Ir7Ti [Fm-3m] by GGA-PBEsol => bulk modulus 357 GPa
Sc2Ca2O5 [C2/m] by r²SCAN => formation energy -3.54 eV/atom
U4Te3O4 [I4/mmm], uniaxially strained by +1.5% along [001] by optPBE-vdW => largest spin moment on one atom 2.483 μB
ordered Ta0.5Nb0.5 [P4/mmm] by DFT-LDA (remark: doubtful: it includes the strain energy of another functional's geometry) => energy relative to the Fd-3m order -2.377 meV/atom
RuTiO3 [R3c] by GGA-PBEsol => hole mass (harmonic mean over directions) 0.572 m_e
PdK2O2 [Immm] by r²SCAN => volume 16.2 Å³/atom
sodium antimony disulfide (NaSbS2) [C2/m], -1.5% biaxial strain parallel to (001) by HSE06@PBE => theoretical band gap 0.76 eV [observed: unstrained NaSbS2 (monoclinic, C2/c): band gap 1.73 eV (powder, 300 K, UV-Vis diffuse reflectance)]
C11H8BrN3O [P-1] by rVV10 => theoretical smallest direct gap 2.134 eV
FeNbTa4 [C2/m] by AM05 => magnetic moment 0.03 μB/atom
ordered Sc3Zr0.5Ti0.5O [Cm] by HSE => volume 18.6 Å³/atom
Hf2Zr2S7Se [P3m1], +2% uniaxial strain along [0001] by HSE12 => theoretical smallest direct gap 2.140 eV
ZnCuRhY3Mg3 [P-62m] by GAM (remark: doubtful: it includes the strain energy of another functional's geometry) => formation energy -0.24 eV/atom